First-principles data

Q: What does PBE0+D3(BJ)-ATM give for GeSe2O6 in P2_1/c (at the lattice parameters of TiSe2O6)?
A: The calculated bandgap is 4.77 eV.
Experimentally, unstrained GeSe2O6 (P21/c) has a band gap of 5.27 eV (powder, optical diffuse reflectance).

Task: estimate the WC result for Pb3Ge2Si in P3m1 (under an applied pressure of 1 GPa).
Answer: mean density of states in a window of roughly ±0.2 eV centred on EF 0.152 states/eV per atom

Q: What does GGA-PBE give for Fe3CrO6 in R3?
A: The largest single-site spin moment (m_max) is 3.661 μ_B.

Q: What does GGA-PBEsol give for Ga3ScCdMgO8 in R3m?
A: The heat of formation is -2.23 eV per atom.

Task: estimate the SevenNet-0 (machine-learned potential) result for Ta2O5 in Pmmn (-1% uniaxial strain parallel to [001]).
Answer: strain energy 2.258 meV per atom and uniaxial stress σ (positive in tension) -5.933 GPa

Task: estimate the PET-OMat-S (machine-learned potential) result for AuFeV2 in P4/mmm (under an applied pressure of 12 GPa).
Answer: atomic volume 13.1 Å3/atom

Q: What does GGA-PBE give for CuMnO2 in P-1 (+3% uniaxial strain along [001])?
A: The net magnetic moment μ is 0.00 μ_B/atom.

Task: estimate the PBEsol+D3 result for PbSr3F8 in Pm-3m (at the lattice parameters of Ca3PbF8).
Answer: calculated bandgap 5.20 eV

Q: What does HSE06@PBE give for InGaY2N4 in Pm?
A: The calculated bandgap is 1.55 eV.

Q: What does GGA-PBE give for NbAlO4 in P-4m2?
A: The atomic volume is 10.1 Å3/atom.

Q: What does GGA-PBEsol give for ZnCaMgO3 in P3m1?
A: The heat of formation is -2.23 eV per atom.

Q: What does GGA-PBE give for V3Si in Fm-3m?
A: The atomic volume is 13.0 Å3/atom.
Measurements on V3Si (Pm-3n) find a volume of 13.24 Å³/atom (diffraction).

Q: What does r2SCAN meta-GGA give for CaAgCoAs2 in I-4m2 (-0.5% biaxial strain in the (001) plane)?
A: The net magnetic moment μ is 0.00 μ_B/atom.

Q: What does PW91 give for PbZrO3 in P4mm?
A: The calculated bandgap is 2.21 eV.

Task: estimate the r2SCAN meta-GGA result for ordered Ta0.75Nb0.25C in C2/m (-0.5% uniaxial strain parallel to [001]).
Answer: mean density of states in a window of roughly ±0.2 eV centred on EF 0.322 states/eV per atom, strain energy 0.450 meV per atom and uniaxial stress σ (positive in tension) -2.565 GPa

Task: estimate the GGA-PBE result for clinoenstatite-type MgGeO3 (+3.6% strain along the [001] axis, no transverse cell relaxation).
Answer: effective mass of electrons 0.35 m_0

Q: What does GGA-PBE give for Ca2ScVO6 in I4/m (-1% biaxial strain in the (001) plane)?
A: The strain perpendicular to the (001) plane is 0.675 %.

Q: What does MACE-MPA-0 (machine-learned potential) give for AlTiSm2O6 in P4/mmm (under an applied pressure of 1.5 GPa)?
A: The atomic volume is 11.2 Å3/atom.

Q: What does r2SCANh give for Sc2O3 in R-3 (under an applied pressure of 4 GPa)?
A: The calculated lowest direct band-gap energy E_dir is 5.695 eV.
As measured, Sc2O3 (bixbyite, Ia-3) at ambient pressure has a band gap of 6.3 eV.

Task: estimate the GGA-PBEsol result for NbN in I4_1md.
Answer: atomic volume 10.8 Å3/atom
Experimentally, NbN (Fm-3m) has a volume of 10.52 Å³/atom (diffraction).

Task: estimate the WC result for Cu2AgSn in Fm-3m (+0.75% biaxial strain in the (001) plane).
Answer: mean density of states in a window of roughly ±0.2 eV centred on EF 0.212 states/eV per atom, average band velocity magnitude at EF 12.46 10⁵ m/s, strain energy 0.165 meV per atom and average in-plane normal stress (+ tensile, − compressive) 0.292 GPa

Q: What does DFT-LDA give for ordered SnS0.5Se0.5 in R-3m (biaxially strained by -1% in the (10-10) plane) (remark: without LO-TO splitting)?
A: The maximum zone-center phonon frequency (no LO-TO splitting) is 187 1/cm.

Task: estimate the PET-MAD-S 1.6+D3(BJ) (machine-learned potential) result for ordered Ga0.5Al1.5O3 in Cm (+2% uniaxial strain parallel to [100]).
Answer: strain energy 2.361 meV per atom and uniaxial stress σ (positive in tension) 3.946 GPa

Q: What does optB88-vdW give for SnMoSe4 in P-6m2?
A: The incompressibility is 40 GPa.